Sn2HfRuO6 (C2/m, monoclinic) by MACE-MPA-0 (machine-learned potential) (remark: without LO-TO splitting) → ω_max(Γ) 719 1/cm
δ-tungsten mononitride (P-6m2, hexagonal), biaxial ε∥ = +0.8%, (0001) plane by DFT (PBEsol) (remark: without LO-TO splitting) → ω_max(Γ) 476 1/cm
Ag2Pb (Fm-3m) by EAM (force field) (remark: without LO-TO splitting) → ω_max(Γ) 117 1/cm
Ta3Al5 (P4/mmm) by PET-OMAD-S (machine-learned potential) (remark: without LO-TO splitting) → ω_max(Γ) 323 1/cm
SiGe (I-4m2), -0.8% biaxial strain in the (001) plane by PET-OMAD-S (machine-learned potential) (remark: without LO-TO splitting) → ω_max(Γ) 472 1/cm [observed: Si0.5Ge0.5 (diamond-type random alloy, Fd-3m): highest zone-centre phonon = 490 cm⁻¹ (film, 300 K, Raman scattering)]
InBAsSb (Pmm2) by DFT (PBEsol) (remark: without LO-TO splitting) → ω_max(Γ) 641 1/cm
ZrSn3S3Se5 (Pm, monoclinic) by PET-OMat-S+D3(BJ) (machine-learned potential) (remark: without LO-TO splitting) → ω_max(Γ) 313 1/cm
W2MoSi6 (C2/m, monoclinic) by PET-OMat-S (machine-learned potential) (remark: without LO-TO splitting) → ω_max(Γ) 431 1/cm
Li2SnMoO6 (R3, rhombohedral) by DFT (PBE) (remark: without LO-TO splitting) → ω_max(Γ) 800 1/cm
CaB6 (calcium boride) (Pm-3m, cubic), keeping the LaB6 lattice by DFT (PBE) (remark: doubtful: differences from other cells or methods may come from unequal k-meshes, smearings or other settings; without LO-TO splitting) → ω_max(Γ) 1250 1/cm [observed: unstrained CaB6 (Pm-3m): highest zone-centre phonon = 1291 cm⁻¹ (13 K, Raman scattering)]
Cd4Hg2SSe5 (P3m1) by PET-OMat-S (machine-learned potential) (remark: without LO-TO splitting) → ω_max(Γ) 253 1/cm
GaSb (gallium(III) antimonide), isolated sheet by PBE+D3(BJ) (remark: without LO-TO splitting) → ω_max(Γ) 255 1/cm
WNbS2Se2 (P3m1, trigonal) by GFN1-xTB (tight binding) (remark: doubtful: it relaxed to a cell whose proportions differ from the given one's by over 8%; without LO-TO splitting) → ω_max(Γ) 403 1/cm
Ru3O (P-31c) by PET-OMAD-S (machine-learned potential) (remark: without LO-TO splitting) → ω_max(Γ) 376 1/cm
AlGaNP (Pm, monoclinic), sheared by +2.25% between the [001] and [100] axes by DFT (PBE) (remark: without LO-TO splitting) → ω_max(Γ) 656 1/cm
ordered Sn0.2Si0.8C (P3m1, trigonal), biaxial ε∥ = +0.8%, (0001) plane by PET-OMAD-S (machine-learned potential) (remark: without LO-TO splitting) → ω_max(Γ) 889 1/cm
BeAu (Pm-3m, cubic) by DFT (PBEsol) (remark: without LO-TO splitting) → ω_max(Γ) 283 1/cm
ordered Ga0.5Al0.5N (P3m1, trigonal), -1.5% [0001] uniaxial strain by DFT (PBE) (remark: without LO-TO splitting) → ω_max(Γ) 702 1/cm
graphite (carbon) (P63/mmc, hexagonal) by GFN1-xTB (tight binding) (remark: without LO-TO splitting) → ω_max(Γ) 1426 1/cm [observed: highest zone-centre phonon = 1587 cm⁻¹ (graphite, single crystal, E1u mode, infrared-active)]
B3N2P (Imm2), +3% shear strain between [001] and [100] by GFN1-xTB (tight binding) (remark: without LO-TO splitting) → ω_max(Γ) 983 1/cm
hcp copper, biaxial ε∥ = +1%, (0001) plane by DFT (PBE) (remark: without LO-TO splitting) → ω_max(Γ) 244 1/cm
Na2O (sodium monoxide) (Fm-3m, cubic), +2.4% [111] uniaxial strain by DFT (r2SCAN) (remark: without LO-TO splitting) → ω_max(Γ) 302 1/cm
Sb2Te3 (diantimony tritelluride) (Pnma, orthorhombic) by PET-OMAD-S+D3(BJ) (machine-learned potential) (remark: without LO-TO splitting) → ω_max(Γ) 161 1/cm [observed: Sb2Te3 (R-3m): highest zone-centre phonon = 166.4 cm⁻¹ (Raman)]
Hf4NbN5 (I4/mmm) by PET-OMat-S (machine-learned potential) (remark: without LO-TO splitting) → ω_max(Γ) 564 1/cm
TlGaP2 (R3m, rhombohedral) by PBE+D4 (remark: without LO-TO splitting) → ω_max(Γ) 350 1/cm
AlIn3PSb3 (R3m, rhombohedral) by DFT (PBEsol) (remark: without LO-TO splitting) → ω_max(Γ) 352 1/cm
B4PAs2Sb (Pmm2) by DFT (PBE) (remark: without LO-TO splitting) → ω_max(Γ) 738 1/cm
Cs2PtC2 (P-3m1, trigonal) by DFT (PBE) (remark: without LO-TO splitting) → ω_max(Γ) 1778 1/cm [observed: highest zone-centre phonon = 1835 cm⁻¹ (powder, Raman)]
CdSiNSb (P3m1, trigonal), +1.5% [1-100] uniaxial strain by PW91 (remark: without LO-TO splitting) → ω_max(Γ) 827 1/cm
HgZnSTe (R3m, rhombohedral), at 2 GPa by PET-MAD-S 1.6 (machine-learned potential) (remark: without LO-TO splitting) → ω_max(Γ) 302 1/cm
tetragonal lead(II) titanate (P4mm, tetragonal), uniaxial ε_[100] = +2.4%, ε⊥ = 0 by DFT (PBE) (remark: without LO-TO splitting) → ω_max(Γ) 760 1/cm [observed: unstrained PbTiO3 (tetragonal perovskite, P4mm): highest zone-centre phonon = 626.8 cm⁻¹ (ceramic, 300 K, unpolarised Raman)]
In2Ga3AlN6 (Cm, monoclinic) by GFN1-xTB (tight binding) (remark: without LO-TO splitting) → ω_max(Γ) 505 1/cm